DFT results

PbZrO4 (I41/a) was studied in DFT-HSE06, where its calculated Eg (direct) equals 3.03 eV and its calculated E_gap with SO coupling equals 3.05 eV. spinel zinc indate (Fd-3m) was studied in DFT-HSE06, where its calculated Eg (direct) equals 2.97 eV. double perovskite barium magnesium tungstate (Fm-3m) was studied in DFT-HSE06, where its calculated Eg (direct) equals 4.39 eV and its calculated E_gap with SO coupling equals 4.32 eV. α-BaZn2As2 was studied in DFT-HSE06, where its calculated Eg (direct) equals 0.82 eV, its calculated E_gap with SO coupling equals 0.75 eV, its crystal density equals 5.93 g/cm^3 and its formation energy ΔEcp relative to the most competing phases equals -106 meV/atom. As measured, BaZn2As2 (tetragonal ThCr2Si2-type (beta), I4/mmm) has a band gap of 0.23 eV (ceramic, four-probe dc conductivity).